Calculated properties

As1 Cd1 I1 Zn1 [P3m1] was studied in PBEsol+D3(BJ), where its hole mass (harmonic mean over directions) equals 0.141 m_e.
ordered ZnS0.5Se0.5 [R-3m] was studied in GGA-PBEsol, where its density of states within about 0.2 eV of the Fermi level equals 0.201 states/eV per atom.
Within LAK, ordered PtIrGe0.5Si1.5 [Pm] (on the lattice of Pt2Ni2GeSi3) is found to have a density of states within about 0.2 eV of the Fermi level of 0.115 states/eV per atom.
Within MACE-MPA-0 (machine-learned potential), Hf1 O4 V1 [Pc] (remark: without LO-TO splitting) is found to have a highest zone-center phonon of 657 cm⁻¹.
Within GGA-PBEsol, monoclinic hafnium oxide is found to have a volume of 11.3 Å³ per atom. In the lab, it shows a volume of 11.53 Å³/atom (diffraction).
Within MACE-MPA-0 (machine-learned potential), Cu1 Ir1 Ni2 [P4/mmm] is found to have a volume of 12.1 Å³ per atom.
Within MACE-MPA-0 (machine-learned potential), C4 Mo3 Ta1 [Pm-3m] is found to have a volume of 10.7 Å³ per atom.
Co1 Cu4 Ni1 Sn2 [Amm2] (-2.4% uniaxial strain along [001]) was studied in GGA-PBE, where its volume equals 13.7 Å³ per atom.
Pb7 Se6 Te1 [C2/m] was studied in DFT-LDA (remark: doubtful: it includes the strain energy of another functional's geometry), where its formation energy equals -0.49 eV per atom.
Ta2Nb4CN2 [C2] (+0.5% uniaxial strain along [001]) was studied in SCAN, where its density of states within about 0.2 eV of the Fermi level equals 0.306 states/eV per atom.
Within GGA-PBE, rock-salt niobium carbide is found to have a density of states within about 0.2 eV of the Fermi level of 0.371 states/eV per atom, a mean Fermi velocity of 8.034 10⁵ m/s, a shear modulus (Hill average) of 207.7 GPa, a Young's modulus (Hill average) of 507.6 GPa, an elastic constant C11 of 674.5 GPa and an elastic constant C12 of 119.3 GPa. Experiment gives NbC (Fm-3m) a shear modulus of 188 GPa (B1, 300 K), a Young's modulus of 580 GPa, a C11 of 620 GPa (rock salt, single crystal) and a C12 of 200 GPa (rock salt, single crystal).
Within GGA-PBE, Mo1 Ta1 [Pm-3m] (+5.4% shear strain between [001] and [110]) (remark: doubtful) is found to have an energy relative to the unstrained cell of 9.831 meV/atom.
Within GGA-PBEsol, InAlO3 [R3c] (+1% biaxial strain in the (11-20) plane, other dimensions held) (remark: doubtful) is found to have a hole mass (harmonic mean over directions) of 2.630 m_e.
rhodochrosite (manganese carbonate) (+1% biaxial strain in the (10-10) plane) was studied in MACE-MPA-0 (machine-learned potential), where its energy relative to the unstrained cell equals 0.997 meV/atom and its mean in-plane stress, positive in tension equals 1.445 GPa.
ordered GeS0.25Se0.75 [Pm] (-1% uniaxial strain along [001]) was studied in HSE06@PBE, where its calculated band gap equals 1.32 eV. Experimentally, GeS0.25Se0.75 (alloy, Pnma) has a band gap of 1.27 eV (nanostructure, diffuse reflectance).
Within GGA-PBE, Bi2O3 [P-3m1] (at 3 GPa) is found to have a change in volume of -2.497 %.
Mg2SnGeO6 [R3] was studied in r²SCAN, where its electron effective mass equals 0.32 electron masses.
CdI2-type tin diselenide (-3% biaxial strain in the (0001) plane) was studied in rev-vdW-DF2, where its calculated band gap equals 0.34 eV. In the lab, unstrained SnSe2 (1T layered hexagonal (trigonal), P-3m1) shows a band gap of 1.21 eV (77.6 K, scanning tunneling spectroscopy).
Within rev-vdW-DF2, Al3B5N8 [Pmm2] (at 3 GPa) (remark: doubtful) is found to have an electron effective mass of 0.83 electron masses.
aluminum niobate (AlNbO4) [Cmmm] was studied in GGA-PBE, where its calculated smallest direct gap equals 1.440 eV.
Cu1 Ta1 [P6_3/mmc] was studied in GGA-PBE, where its formation energy equals 0.61 eV per atom.
Within GGA-PBEsol, Fe1 Ni1 Pd1 Pt1 [P4/mmm] (-2.4% biaxial strain in the (001) plane) is found to have a strain normal to the (001) plane of 3.019 %.
2H-silicon carbide [P6_3mc] (+1.2% uniaxial strain along [1-100]) was studied in GW (G₀W₀@PBE), where its calculated smallest direct gap equals 4.887 eV. Experiment gives unstrained SiC (3C, F-43m) a smallest direct gap of 6.0 eV (298 K).
Within AM05, ordered Hf0.5Ti0.5NbN2 [Pmm2] is found to have a density of states within about 0.2 eV of the Fermi level of 0.419 states/eV per atom.
Within optB88-vdW, C1 Mo1 Ti1 [P3m1] (remark: doubtful: it includes the strain energy of another functional's geometry) is found to have a formation energy of -0.54 eV per atom.
N4 Nb2 Ta1 V1 [P-6m2] (P-6m2 order with 9% unlike pairs) was studied in GGA-PBEsol, where its volume equals 10.1 Å³ per atom.
Al3 Cu1 [C2/m] was studied in EAM (force field), where its shear modulus (Hill average) equals 37.85 GPa, its Young's modulus (Hill average) equals 100.8 GPa, its Poisson's ratio (Hill average) equals 0.332, its longitudinal speed of sound in a polycrystal equals 6.242 km/s, its transverse speed of sound in a polycrystal equals 3.131 km/s and its elastic Debye temperature equals 419.0 K.
Mo1 O6 Te1 [Pmn2_1] was studied in GGA-PBE (remark: doubtful), where its density of states within about 0.4 eV of the Fermi level equals 0.188 states/eV per atom.
Sr3ZrSn2O9 [P-3m1] was studied in GGA-PBE, where its lattice constant a equals 5.836 Å, its lattice constant c equals 7.152 Å, its density equals 5.789 g/cm³ and its mean distance to the nearest neighbour equals 2.223 Å.
Within PET-MAD-S 1.6 (machine-learned potential), S4 Sn1 Zr1 [P-4m2] is found to have an elastic constant C11 of 73.56 GPa, an elastic constant C12 of 132.9 GPa, an elastic constant C13 of 42.07 GPa, an elastic constant C33 of 73.27 GPa and an elastic constant C44 of -28.05 GPa.
Within PBE+D3(BJ), CuAlS2 [R-3m] (remark: without LO-TO splitting) is found to have a highest zone-center phonon of 487 cm⁻¹. In the lab, CuAlS2 (I-42d) shows a highest zone-centre phonon of 446 cm⁻¹ (single crystal, 300 K, Raman scattering).
aluminum nitride (AlN) [Fm-3m] was studied in SCAN, where its volume equals 8.2 Å³ per atom. Measurements on AlN (P63mc) find a volume of 10.43 Å³/atom (diffraction).